How well do first-principles methods describe BaEr2Si3O10 (P21/m)?

Volume: expt.: 13.44 Å³/atom (diffraction) | calculated: DFT (r2SCAN) 13.34 Å³/atom